MgTe in F$\bar{4}$3m, #216 | PET-OMat-S (machine-learned potential) | cell volume per atom 34.5 A^3/atom [measured: MgTe (P63mc): volume = 33.00 Å³/atom (diffraction)]
CsInSe in Cmcm, #63 | r2SCAN | cell volume per atom 36.7 A^3/atom
NdOSbTa in P4/nmm, #129 | SevenNet-l3i5 (machine-learned potential) | cell volume per atom 21.1 A^3/atom
B2 FeSi, +1% biaxial strain in the (111) plane | PBEsol | cell volume per atom 10.3 A^3/atom
BeHg$_{3}$S$_{2}$Se$_{2}$ in Fmm2, #42 | r2SCAN | cell volume per atom 24.1 A^3/atom
CdZnAl4O8 in R3m | PBEsol | cell volume per atom 10.1 A^3/atom
GeLuTi in P4/nmm, #129 | PBEsol | cell volume per atom 19.3 A^3/atom
BaInGa3 in I-4m2, +1% biaxial strain in the (001) plane | PBEsol | cell volume per atom 23.7 A^3/atom
RuRh2Pt in I-4m2, +0.5% uniaxial strain along [001] | rev-vdW-DF2 | cell volume per atom 14.3 A^3/atom
SnSi7 in P3m1 | MS-B86bl | cell volume per atom 21.9 A^3/atom
HfTi2AlB in P4/mmm | r2SCAN+SOC | cell volume per atom 16.5 A^3/atom
As$_{3}$ClI$_{2}$Sr$_{6}$ in C2/m, #12 | PBEsol | cell volume per atom 33.3 A^3/atom
Fe$_{2}$Mn in Cmcm, #63, -2.4% biaxial strain in the (100) plane | HSE06 | cell volume per atom 9.5 A^3/atom
L21 GaNi$_{2}$V | r2SCAN | cell volume per atom 11.9 A^3/atom [measured: volume = 12.23 Å³/atom (diffraction)]
IrS$_{2}$Tl in R$\bar{3}$m, #166 | LDA | cell volume per atom 19.4 A^3/atom
AlHg$_{3}$La in I4mm, #107 | MACE-MPA-0 (machine-learned potential) | cell volume per atom 24.7 A^3/atom